Calculated properties

Calculations on CsCl-type TiRu (under biaxial strain of +3% in the (110) plane, other dimensions fixed) with PET-OMat-S (machine-learned potential) (remark: without LO-TO splitting) yield an ω_max(Γ) of 187 cm⁻¹. Calculations on gold (-2% biaxial strain parallel to (001)) with r²SCAN yield a phonon-limited in-plane resistivity ρ_ab at 300 K of 2.678 μΩ-cm, a phonon resistivity ρ_ph parallel to c at T = 300 K of 2.809 μΩ-cm, an electron-phonon coupling constant λ of 0.199 and an electronic mean free path ℓ at 300 K of 32.23 nm. Experimentally, unstrained Au (Fm-3m) has a resistivity of 2.4 μΩ cm (300 K) and an electron–phonon coupling constant of 0.13 (femtosecond pump-probe reflectivity). Experimentally, unstrained Au (fcc, Fm-3m) has a resistivity of 2.3 μΩ cm (293 K). With PET-OMAD-S (machine-learned potential), we obtain for TaVMoP₃ (P6̄) (remark: without LO-TO splitting) an ω_max(Γ) of 404 cm⁻¹. Calculations on wurtzite silicon carbide (+1.6% biaxial strain parallel to (112̄0)) with r2SCAN+D4 yield an atomic volume of 11 Å3/atom. Experimentally, unstrained SiC (P63mc) has a volume of 10.34 Å³/atom (diffraction).